Calculated properties

formula & symmetry & case & functional & remark & result & observed \\
\hline
chromic fluoride(10-10) slab & R-3c, rhombohedral & 7.1 Å film & DFT-PBEsol & - & highest spin moment of any atom 2.356 Bohr magnetons & - \\
Ga2TeSe & P3m1 & sheet, 2 layers & HSE06@PBE & - & calculated lowest direct bandgap 1.625 eV & GaTe0.5Se0.5 (alloy, monoclinic, C2/m): band gap 1.8 eV (nanostructure, photoluminescence) \\
germanium(II) selenide & - & neutral Se-site vacancy in a sheet, 36-atom cell, Se-rich & DFT (r2SCAN) & doubtful: it includes the strain energy of another functional's geometry & formation enthalpy 1.95 eV & - \\
dilithium cuprate & Immm, orthorhombic & neutral Cu-site vacancy, 25-atom cell & DFT-PBEsol & - & average outward displacement of the defect's nearest neighbors 0.174 angstrom; greatest distance moved by any host atom 0.367 angstrom & - \\
distrontium nitride(11-20) slab & R-3m, rhombohedral & 9.5 Å film & DFT (r2SCAN) & doubtful: it includes the strain energy of another functional's geometry & surface energy 0.69 J/m^2 & - \\
potassium chromium disulfide & R-3m, rhombohedral & neutral S-site vacancy, 28-atom cell & DFT-PBE & - & M$_{tot}$ per cell 23 Bohr magnetons; highest spin moment of any atom 3.271 Bohr magnetons & - \\
SrFeO$_2$ & P4/mmm, tetragonal & - & DFT (r2SCAN) & - & average DOS within approximately ±0.4 eV of the Fermi level 0.287 states/eV per atom; DOS spin polarization near E$_F$ -64.47 %; highest spin moment of any atom 3.299 Bohr magnetons & ordered moment 3.6 μB (for Fe, 10 K, neutron powder diffraction) \\
ordered Hf$_{0.5}$Ti$_{0.5}$S$_2$ & Pc, monoclinic & neutral S-site vacancy (site 4 of 4), 24-atom cell, from the pure elements & MACE-MPA-0+D3(BJ) (machine-learned potential) & - & formation enthalpy 2.21 eV & - \\
Sn4GeSeTe4 & R3m & (11-20) surface, 6.5 Å film & WC & - & electron affinity (EA) 4.09 eV & - \\
zirconium monosulfide & - & (110)-cut slab, about 8 Å thick, with O for the outermost S & DFT-PBE & - & average DOS within approximately ±0.2 eV of the Fermi level 0.948 states/eV per atom & - \\
KCoMnAs$_2$(100) slab & I-4m2, tetragonal & 7.6 Å film & DFT (LDA) & doubtful: it includes the strain energy of another functional's geometry & surface energy 1.18 J/m^2 & - \\
Al$_3$InAsSb$_3$(11-20) slab & R3m, rhombohedral & 8.7 Å film & rev-vdW-DF2 & doubtful: it includes the strain energy of another functional's geometry & surface energy 0.87 J/m^2 & - \\
Ga4P2AsSb & P3m1 & - & DFT-PBE & - & bulk modulus B$_0$ 61 GPa & - \\
AuBi$_2$(111) slab & Fm-3m, cubic & 8.2 Å film & PW91 & doubtful: it includes the strain energy of another functional's geometry & surface energy 0.40 J/m^2 & - \\
K2ClBr & R-3m & (11-20) surface, 8.8 Å film & hybrid DFT (HSE06) & - & calculated electronic band gap 5.30 eV & - \\
AgInSe2 & P4/nmm & (100) surface, 5.9 Å film & DFT-PBEsol & - & surface energy 0.56 J/m^2 & - \\
HfZrO$_3$Te & - & neutral Hf-site vacancy in a sheet, 24-atom cell, from the pure elements & MACE-MPA-0+D3(BJ) (machine-learned potential) & - & formation enthalpy 7.25 eV & - \\
ordered Sb$_2$Se$_{1.5}$Te$_{1.5}$ & - & free-standing 2D crystal & r2SCAN+D3(BJ) & doubtful & ionization potential (IP) 5.15 eV & - \\
LiBeAs(100) slab & P4/nmm, tetragonal & 14.9 Å film & SCAN & - & ionization potential (IP) 4.33 eV & - \\
diaspore (HAlO$_2$) & Pnma, orthorhombic & (010) facet, 7.1 Å film & PBE+D3 & - & calculated electronic band gap 3.96 eV & - \\
hexagonal nickel monotelluride(10-10) slab & - & 10.3 Å film & DFT-PBEsol & - & work function 4.69 eV & - \\
Pd$_4$AuAgSn$_4$ & Pm, monoclinic & Sb-on-Sn substitution (site 3 of 4), 12.5% Sb & DFT (r2SCAN) & - & length of lattice vector a 5.661 angstrom; unit-cell parameter b 4.487 angstrom; length of lattice vector c 7.732 angstrom; mean distance between the dopant and its 8 nearest neighbours 2.920 angstrom; relative change in volume per atom 0.495 % & - \\
CaFCl & P4/nmm & neutral Cl vacancy, under +0.75% of biaxial strain in the (001) plane, 24-atom cell & DFT (LDA) & - & average outward displacement of the defect's nearest neighbors -0.020 angstrom; greatest distance moved by any host atom 0.055 angstrom & - \\
FeB-type hafnium monosilicide(100) slab & - & 6.9 Å film & DFT-PBE & - & calculated electronic band gap 0.00 eV & - \\